Computed values

* tetragonal NbCu2Zn3 in P4/mmm, tetragonal, (110)-oriented surface, slab thickness = 6.0 Å: GAM (remark: doubtful) electronic density of states near the Fermi level (within about 0.2 eV) 0.715 states/eV per atom
* Ba3SnO in Imma, neutral O vacancy, 30-atom cell: MS-B86bl (remark: doubtful: the moment doesn't fit the electron count, so bands are partly filled on this k-mesh) total spin moment per cell 1.108 Bohr magnetons, largest single-site spin moment (m_max) 0.027 Bohr magnetons
* Y2Pd5Si2 in P4/mmm, Zn substituting for Si, 1 in 8: r2SCAN+SOC electronic density of states near the Fermi level (within about 0.4 eV) 0.355 states/eV per atom
* tetragonal SrMgPd5P2 in P4/mmm, tetragonal, phosphorus-site selenium (SeP), site fraction 1/8: optPBE-vdW substitutional energy 0.36 eV
* ramsdellite TiO2 in Pnma, orthorhombic: r²SCAN mean atomic volume 11.4 A^3/atom [measured: volume 11.43 Å³/atom (diffraction)]
* rhombohedral SbP3 in R3, rhombohedral: GGA-PBEsol mean atomic volume 21.6 A^3/atom
* SrAl2P2 in P63/mmc: r2SCAN50 calculated largest E_g near the Fermi energy 2.628 eV, calculated HOMO-LUMO energy gap ΔE_HL 2.628 eV
* trigonal Cd4Hg2Se5Te in P3m1, trigonal, mercury-site gallium (GaHg) (site 2 of 2), site fraction 1/6: r2SCAN+D3(BJ) (remark: doubtful: it includes the strain energy of another functional's geometry) substitutional energy -0.39 eV
* TiVO4, (010) film, about 8 Å thick ({100} on the underlying tetragonal axes): HSE net spin moment 0.17 μB per atom
* HfTa3V4C8 in Pm, Nb substituting for V (site 2 of 4), 1 in 8: r2SCAN+SOC (remark: doubtful: it includes the strain energy of another functional's geometry) substitutional energy -0.26 eV
* Zr2MoB6 in P6/mmm, (10-10) surface, 9.3 Å film: SG4 electronic density of states near the Fermi level (within about 0.2 eV) 0.343 states/eV per atom
* zincblende HgSe in F-43m, cubic, selenium-site phosphorus (PSe), site fraction 1/27: PET-OMAD-S (machine-learned potential) substitutional energy 0.98 eV
* monoclinic Ta2Pd4Ag3 in C2/m, monoclinic: vdW-DF electronic density of states near the Fermi level (within about 0.4 eV) 0.414 states/eV per atom
* orthorhombic Ba3LaO4 in Pmn2_1, orthorhombic: DFT-LDA (remark: doubtful: it includes the strain energy of another functional's geometry) formation energy from the elements -2.81 eV atom⁻¹
* trigonal Hf5S2Se6Te2 in P3m1, trigonal, neutral missing selenium atom (VSe) (site 1 of 6), 45-atom supercell, referenced to the pure elements: rVV10 E_f 3.62 eV
* rhombohedral NaBS2 in R-3c, rhombohedral, sulfur-site tellurium (TeS) (2-fold site), site fraction 1/24: HISS calculated largest E_g near the Fermi energy 3.907 eV, calculated HOMO-LUMO energy gap ΔE_HL 3.907 eV